First-principles data

SrHfO3 (space group Pnma) was studied in HSE12, where its calculated largest gap near EF equals 6.379 eV and its calculated E_gap (HOMO-LUMO) equals 6.379 eV. In the lab, SrHfO3 (Pnma) shows a band gap of 6.1 eV (film, spectroscopic ellipsometry). Within PET-OMAD-S (machine-learned potential), Zr replacing Ta (ZrTa) (site 2 of 4) in Ta4WTiC6 (space group P3m1) (1 of 16 replaced) is found to have a substitution energy of -0.66 eV. Zr replacing Hf (ZrHf) (site 1 of 3) in Hf6TiN7 (space group I4/mmm) (8.33% Zr doping) was studied in DFT (r2SCAN), where its a-axis lattice constant equals 3.180 Å, its unit cell dimension c equals 31.51 Å, its average distance from the impurity site to the 6 nearest atoms equals 2.253 Å and its change in average atomic volume equals 0.271 %. Cu2GeS3 (space group Imm2) was studied in HSEsol, where its DOS near EF (about ±0.4 eV) equals 0.018 states/eV per atom. Within DFT (r2SCAN), LaTiSi (space group P4/nmm) is found to have an a-axis lattice constant of 4.161 Å, a unit cell dimension c of 7.882 Å, a ρ_calc of 5.230 g/cc, an average nearest-neighbor distance ⟨dNN⟩ of 2.820 Å and an average distance from Ti to its 8 nearest neighbors of 2.801 Å. Within DFT-PBEsol, a neutral Al vacancy (site 7 of 7) in InAl7P5As3 (space group Cm) (32-atom cell) is found to have a M_tot per cell of 1.004 Bohr magnetons. Within DFT (r2SCAN), a sheet of Ga4Se3S (space group Cm) (1 layer) is found to have a calculated band gap Eg of 2.56 eV. Mn3Ge (space group R-3m) was studied in PET-OMat-S (machine-learned potential), where its bulk modulus equals 163 GPa. Experimentally, Mn3Ge (hexagonal, P63/mmc) has a bulk modulus of 66 GPa (resonant ultrasound spectroscopy). Within DFT-PBEsol, the (11-20) face of Sr2NiCu3Si2 (space group P3m1) (slab thickness = 8.1 Å) is found to have an electron work function of 3.52 eV. The (110) face of CoPdZn2 (space group P4/mmm) (slab thickness = 6.2 Å) was studied in PBEsol+DMFT, where its maximum PM-phase persistent d-shell moment equals 0.945 Bohr magnetons, its largest instantaneous d-electron local moment equals 1.494 Bohr magnetons and its quasiparticle mass enhancement equals 2.838. Within r2SCAN+rVV10, a neutral vacant Fe site (VFe) in FeAl5 (space group I4/mcm) (24-atom supercell) is found to have a DOS near EF (about ±0.4 eV) of 0.459 states/eV per atom. Within PET-OMAD-S (machine-learned potential), the (110) face of TaVWSi6 (space group Fmm2) (slab thickness = 7.9 Å) is found to have a specific surface energy of 2.59 J/m². A (100) film of Fe2CoPdNi2 (about 11 Å thick (on the ordered crystal's own axes), with Mn for the outermost Ni) was studied in DFT-PBEsol, where its average nearest-neighbor distance ⟨dNN⟩ equals 2.434 Å, its thickness d from the bottommost to the topmost atom equals 10.19 Å and its separation between a replacement atom and the closest atom in the rest of the thin film equals 2.471 Å. Within DFT (r2SCAN), Li substituting for Zn (next to 4 Ag, 2 Al and 6 Zn) in Ag2Zn5Al (space group I4/mmm) (1 in 20) is found to have a DOS near EF (about ±0.4 eV) of 0.263 states/eV per atom. Within hybrid DFT (HSE06), Cu replacing Zn (CuZn) in ordered Mg0.5Zn0.5TlF3 (space group Fm-3m) (1 of 4 replaced) (remark: doubtful) is found to have a calculated largest gap near EF of 2.907 eV. PtNi2Cu3 (space group P3m1) was studied in MACE-MPA-0 (machine-learned potential), where its Voigt–Reuss–Hill shear modulus equals 66.30 GPa, its VRH-averaged elastic modulus E equals 175.6 GPa, its C11 equals 293.5 GPa, its C12 equals 128.5 GPa, its C13 equals 96.65 GPa and its C33 equals 269.3 GPa.